DFT results

Crystal, Space group, System, observed, Theory, Remark, Result
alpha-germanium monotelluride, "R3m, no. 160", -1.6% biaxial strain in the (0001) plane, "unstrained GeTe (R3m): optical gap = 0.8 eV (crystalline, approximate absorption edge, probably Burstein-shifted above the true gap)", GGA-PBEsol, -, calculated band gap 0.17 eV
MgCaOS, "R3m, no. 160", at 2.5 GPa, -, HSE06@PBE, -, calculated band gap 3.36 eV
ZnCdTe₂, "R3m, no. 160", +1.2% shear strain between [1-100] and [0001], -, HSE06@PBE, -, calculated band gap 1.52 eV
Ni, Fm-3m, -, "volume = 10.94 Å³/atom (293 K, diffraction)", PET-OMat-S (machine-learned potential), -, volume 10.8 Å³/atom
Ti₃GeO₈, "P4/mmm, no. 123", -, -, GGA-PBE, -, calculated band gap 0.22 eV
MoW₂TiS₈, "P3m1, no. 156", -, -, LDA, -, calculated band gap 0.00 eV
trimanganese tellurate, "R3, no. 146", -, -, GGA-PBE, -, density of states at the Fermi level 0.063 states/eV per atom; spin polarisation near the Fermi level -71.34 %; largest spin moment on one atom 4.717 μB
ZnHgF₄, "I4₁/amd, no. 141", -, -, LDA, doubtful: it includes the strain energy of another functional's geometry, formation energy -1.92 eV/atom
SrPbZr2O6, I-42m, -3% biaxial strain in the (001) plane, -, MACE-MPA-0 (machine-learned potential), without LO-TO splitting, highest zone-center phonon frequency 793 cm-1
Al₃GaN₄, "Cm, no. 8", -1% biaxial strain in the (001) plane, -, GGA-PBEsol, -, "hole mass (harmonic mean over directions) 0.664 m_e; energy relative to the unstrained cell 2.686 meV/atom; mean in-plane stress, positive in tension -3.951 GPa"
indium(II) sulfide, "P6̄m2, no. 187", -, "InS (Pnnm): highest zone-centre phonon = 317.6 cm⁻¹ (single crystal, 300 K, Raman scattering)", PBE+D3(BJ), without LO-TO splitting, highest zone-center phonon frequency 291 cm-1
NiCuAl, P3m1, -, -, EAM (force field), doubtful: it relaxed to a cell whose proportions differ from the given one's by over 8%, shear modulus (Hill average) 24.66 GPa; Young's modulus (Hill average) 65.89 GPa; elastic constant C11 109.5 GPa; elastic constant C12 48.77 GPa; elastic constant C13 38.89 GPa; elastic constant C33 131.0 GPa